{"formula": "CuBiO4", "sg": "Cmmm, no. 65", "case": "-1% biaxial strain parallel to (001)", "xc": "r2SCAN", "calculated band gap [eV]": 0.00}
{"formula": "Co2LiSi", "sg": "Fm-3m, no. 225", "case": "at the lattice parameters of LiRh2Si", "xc": "PBEsol", "lowest optical phonon at the zone centre (negative if imaginary) [cm⁻¹]": 177.4}
{"formula": "ordered GeS1.5Se0.5", "sg": "Pm, no. 6", "xc": "LDA", "remark": "without LO-TO splitting", "top optical phonon [cm⁻¹]": 377}
{"formula": "SnMgK2S4", "sg": "I-42m, no. 121", "xc": "r2SCAN", "mean electron mass [electron masses]": 0.44}
{"formula": "MnNiCaGe2", "sg": "I-4m2, no. 119", "xc": "HSE06", "density of states within about 0.2 eV of the Fermi level [states/eV per atom]": 0.366, "spin polarisation near the Fermi level [%]": 14.37, "largest spin moment on one atom [μB]": 4.090}
{"formula": "Ir3Cu", "sg": "Cmmm, no. 65", "xc": "r2SCAN", "electron-phonon coupling constant λ": 0.902, "electrons' mean free path at 300 K [nm]": 2.676}
{"formula": "AuMoZr2", "sg": "Fm-3m, no. 225", "xc": "PBEsol+DMFT", "calculated band gap [eV]": 0.00}
{"formula": "Al2In2As3Sb", "sg": "R3m, no. 160", "xc": "HSE06", "calculated band gap [eV]": 0.23}
{"formula": "Ga2Ag4La", "sg": "I4/mmm, no. 139", "xc": "r2SCAN", "density of states within about 0.2 eV of the Fermi level [states/eV per atom]": 0.378}
{"formula": "BaNi2As2", "sg": "C2/m", "xc": "optB86b-vdW", "volume [Å³ per atom]": 19.8}
{"formula": "Bi2O2Te", "sg": "I4/mmm, no. 139", "case": "+2% [001] uniaxial strain", "xc": "TM", "calculated band gap [eV]": 0.00}
{"formula": "Cd4HgSeTe4", "sg": "R3m, no. 160", "case": "+1.5% biaxial strain in (0001), no Poisson relaxation", "xc": "r2SCAN", "lowest optical phonon at the zone centre (negative if imaginary) [cm⁻¹]": 18.57}
{"formula": "L10 PtV", "case": "+2% [001] uniaxial strain", "xc": "HSE06", "remark": "without LO-TO splitting", "top optical phonon [cm⁻¹]": 223}
{"formula": "wurtzite BeSe", "sg": "P63mc", "xc": "M11", "calculated band gap [eV]": 8.22, "experimental value": "BeSe (F-43m): band gap 4.0 eV"}
{"formula": "TiCsO6I", "sg": "P312, no. 149", "xc": "r²SCAN+D3(BJ)", "energy of formation [eV per atom]": -1.72}
{"formula": "AuLiSrGeS2Se2", "sg": "P1, no. 1", "xc": "HSE06", "volume [Å³ per atom]": 24.1}
{"formula": "RuY2Si", "sg": "Amm2, no. 38", "xc": "vdW-DF3-opt2", "density of states within about 0.2 eV of the Fermi level [states/eV per atom]": 0.610, "mean Fermi velocity [10⁵ m/s]": 3.063}
{"formula": "H", "sg": "Pa-3, no. 205", "case": "pressure: 3 GPa", "xc": "G0W0+BSE", "binding energy of the lowest direct exciton [eV]": 2.377, "energy of the lowest bright exciton [eV]": 12.43, "refractive index at 589 nm with excitons": 1.419, "experimental value": "H2 (P63/mmc) at ambient pressure: refractive index 1.13 (at 514 nm, 4.4 K)"}
{"formula": "Ca2NaKBr6", "sg": "R3, no. 146", "xc": "HSE06", "remark": "without LO-TO splitting", "top optical phonon [cm⁻¹]": 198}
{"formula": "Bi2Sr2Se7", "sg": "Imma, no. 74", "xc": "rev-vdW-DF2", "density of states within about 0.4 eV of the Fermi level [states/eV per atom]": 0.303}
{"formula": "TaNa3S2Se2", "sg": "Fmm2, no. 42", "xc": "MN12-SX", "calculated smallest direct gap [eV]": 2.720}
{"formula": "Cu2ScLaO2Te2", "sg": "P4mm, no. 99", "xc": "PBEsol", "hole mass (harmonic mean over directions) [m_e]": 0.363}
{"formula": "Ir", "case": "uniaxially strained by -2.25% along [111], zero transverse strain", "xc": "PBEsol", "density of states within about 0.2 eV of the Fermi level [states/eV per atom]": 0.880, "mean Fermi velocity [10⁵ m/s]": 8.105, "Drude plasma energy (mean over directions) [eV]": 10.92, "Drude plasma energy (in the basal plane) [eV]": 10.94, "Drude plasma energy (along c) [eV]": 10.88, "resistivity times mean free path, ρλ (mean over directions) [10⁻¹⁶ Ω m²]": 3.657, "experimental value": "Ir (Fm-3m): product of resistivity and mean free path 3.8 10⁻¹⁶ Ω m² (film, 295 K, by Fuchs' model, Fuchs-Sondheimer fit of resistivity against thickness)"}
{"formula": "GeSi4C4Sn", "sg": "I-4", "case": "-0.75% uniaxial strain along [001]", "xc": "r2SCAN", "energy relative to the unstrained cell [meV/atom]": 0.552, "uniaxial stress, positive in tension [GPa]": -1.786}
{"formula": "CsTlO2", "sg": "R-3m", "case": "-0.75% biaxial strain in the (0001) plane", "xc": "PBEsol", "volume [Å³ per atom]": 17.8}
{"formula": "SnIn", "sg": "P63/mmc, no. 194", "xc": "optB86b-vdW", "volume [Å³ per atom]": 29.2}
{"formula": "ordered Ga0.5Al0.5N", "sg": "P-4m2, no. 115", "xc": "PET-MAD-S 1.6+D3(BJ) (machine-learned potential)", "volume [Å³ per atom]": 10.8}
{"formula": "Al2AuPt2Ru", "sg": "P-4m2, no. 115", "xc": "PET-MAD-S 1.6 (machine-learned potential)", "remark": "without LO-TO splitting", "top optical phonon [cm⁻¹]": 344}
{"formula": "HgPtS2", "sg": "P3m1, no. 156", "xc": "r²SCANh", "volume [Å³ per atom]": 24.2}
{"formula": "TaNbZr2N4", "sg": "Pmm2, no. 25", "xc": "r2SCAN", "density [g/cm³]": 9.414, "mean distance to the nearest neighbour [Å]": 2.236, "lattice constant a [Å]": 3.068, "lattice constant b [Å]": 5.535, "lattice constant c [Å]": 5.323, "mean distance from the Ta site to its 6 nearest neighbours [Å]": 2.231}
{"formula": "TaLaBa2O6", "sg": "C2/m, no. 12", "case": "-1% biaxial strain parallel to (001)", "xc": "MN12-SX", "calculated band gap [eV]": 5.19}
{"formula": "Al4RhBaSi2", "sg": "P4/mmm, no. 123", "xc": "HSE06", "calculated band gap [eV]": 0.00}